DFT results

Mn4N (tetramanganese nitride) (space group Pm-3m); r²SCAN; magnetic moment per atom: 2.8 μ_B/atom; vs lab value: saturation moment per atom 0.24 μB
CaCrCoC2 (space group I-4m2); MS-PBEl; magnetic moment per atom: 0.3 μ_B/atom
Cs2CrClBr5 (space group I4mm), +2.4% biaxial strain in the (001) plane; GGA-PBEsol; magnetic moment per atom: 0.2 μ_B/atom
La2NiO4 (space group I4/mmm); r²SCAN; magnetic moment per atom: 0.3 μ_B/atom
Fe2Pt3Pd2 (space group C2/m), spins 120° spiral; DFT-LDA; magnetic moment per atom: 0.0 μ_B/atom
MnBiO4 (space group I41/amd), spins 90° spiral; LDA+U; magnetic moment per atom: 0.0 μ_B/atom
rocksalt neptunium mononitride; PBEsol+SOC; magnetic moment per atom: 1.1 μ_B/atom; vs lab value: saturation moment per atom 0.7 μB (NaCl type, extrapolated to 0 K)
Co2B (space group I4/mcm); optB86b-vdW; magnetic moment per atom: 0.6 μ_B/atom; vs lab value: saturation moment per atom 0.5222 μB (single crystal, easy-axis spontaneous magnetization from Arrott-Belov plots)